[SCAN] blue gold (AuIn2): isotropic shear modulus = 28.0 GPa, isotropic Young's modulus = 75.6 GPa, isotropic Poisson's ratio = 0.351, elastic constant C11 = 118 GPa, elastic constant C12 = 67.7 GPa, elastic constant C13 = 67.7 GPa
[LDA] BaMgF4 (space group Cmc21): isotropic shear modulus = 35.6 GPa, isotropic Young's modulus = 90.6 GPa, isotropic Poisson's ratio = 0.272, elastic constant C11 = 161 GPa, elastic constant C12 = 40.4 GPa, elastic constant C13 = 73.6 GPa [experiment: shear modulus = 33.18 GPa (orthorhombic, 293 K, Hill average of measured single-crystal constants, ultrasonic pulse), Poisson's ratio = 0.269 (orthorhombic, 293 K, Hill average of measured single-crystal constants, ultrasonic pulse)]
[r2SCAN+rVV10] Ta4AlC3 MAX phase: isotropic shear modulus = 161 GPa, isotropic Young's modulus = 400 GPa, isotropic Poisson's ratio = 0.239, elastic constant C11 = 494 GPa, elastic constant C12 = 138 GPa, elastic constant C13 = 146 GPa [experiment: shear modulus = 132 GPa, Young's modulus = 324 GPa (β, 413 MAX phase), Poisson's ratio = 0.23 (β)]
[r2SCAN0] cubic Mg2Si: isotropic shear modulus = 53.4 GPa, isotropic Young's modulus = 124 GPa, isotropic Poisson's ratio = 0.157, elastic constant C11 = 134 GPa, elastic constant C12 = 23.4 GPa, elastic constant C13 = 23.4 GPa [experiment: shear modulus = 47.6 GPa (single crystal, isotropic average of measured single-crystal elastic constants), Young's modulus = 117 GPa, Poisson's ratio = 0.18, C11 = 121 GPa, C12 = 22 GPa (300 K)]
[vdW-DF-cx] 211 MAX phase Nb2AlC: isotropic shear modulus = 120 GPa, isotropic Young's modulus = 295 GPa, isotropic Poisson's ratio = 0.233, elastic constant C11 = 327 GPa, elastic constant C12 = 99.3 GPa, elastic constant C13 = 125 GPa [experiment: shear modulus = 117 GPa (polycrystal, ultrasonic speeds of sound), Young's modulus = 294 GPa (polycrystal), Poisson's ratio = 0.21]
[PBEsol] CsSCN (space group Pnma): isotropic shear modulus = 4.07 GPa, isotropic Young's modulus = 11.0 GPa, isotropic Poisson's ratio = 0.356, elastic constant C11 = 18.4 GPa, elastic constant C12 = 6.5 GPa, elastic constant C13 = 14.3 GPa
[r2SCAN+D3] rock-salt EuSe (space group Fm-3m): isotropic shear modulus = 35.6 GPa, isotropic Young's modulus = 86.0 GPa, isotropic Poisson's ratio = 0.207, elastic constant C11 = 131 GPa, elastic constant C12 = 8.0 GPa, elastic constant C13 = 8.0 GPa [experiment: C11 = 116 GPa (cubic, 77 K), C12 = 12 GPa (cubic, 77 K)]
[MS2] Ca2CuO3 (space group Immm): isotropic shear modulus = 69.5 GPa, isotropic Young's modulus = 175 GPa, isotropic Poisson's ratio = 0.260, elastic constant C11 = 187 GPa, elastic constant C12 = 36.2 GPa, elastic constant C13 = 48.7 GPa
[r2SCANh] rutile SnO2: isotropic shear modulus = 103 GPa, isotropic Young's modulus = 266 GPa, isotropic Poisson's ratio = 0.297, elastic constant C11 = 267 GPa, elastic constant C12 = 184 GPa, elastic constant C13 = 160 GPa [experiment: shear modulus = 101.8 GPa (cassiterite (rutile structure), 298 K, isotropic average), Young's modulus = 263 GPa (298 K), Poisson's ratio = 0.29 (298 K), C11 = 261.7 GPa (single crystal), C12 = 177.2 GPa (single crystal), C13 = 155.5 GPa (cassiterite (rutile structure), 298 K)]
[PBE+D3] Cs2AgBiCl6 double perovskite: isotropic shear modulus = 9.58 GPa, isotropic Young's modulus = 25.7 GPa, isotropic Poisson's ratio = 0.342, elastic constant C11 = 43.6 GPa, elastic constant C12 = 18.9 GPa, elastic constant C13 = 18.9 GPa [experiment: C11 = 42.8 GPa (single crystal, 293 K, Brillouin light scattering), C12 = 21.2 GPa (single crystal, 293 K, Brillouin light scattering)]
[r2SCAN+D3] sinoite (Si2ON2): isotropic shear modulus = 101 GPa, isotropic Young's modulus = 240 GPa, isotropic Poisson's ratio = 0.184, elastic constant C11 = 312 GPa, elastic constant C12 = 67.6 GPa, elastic constant C13 = 45.1 GPa [experiment: shear modulus = 92 GPa (ceramic, hot-pressed), Young's modulus = 230 GPa (ceramic, extrapolated to zero porosity, MgO additive, ultrasonic phase comparison), Poisson's ratio = 0.2 (ceramic, hot pressed with 5 wt% MgO, 99% dense)]
[RPBE] PbHfO3 (space group Pbam): isotropic shear modulus = 63.9 GPa, isotropic Young's modulus = 158 GPa, isotropic Poisson's ratio = 0.234, elastic constant C11 = 146 GPa, elastic constant C12 = 50.8 GPa, elastic constant C13 = 45.0 GPa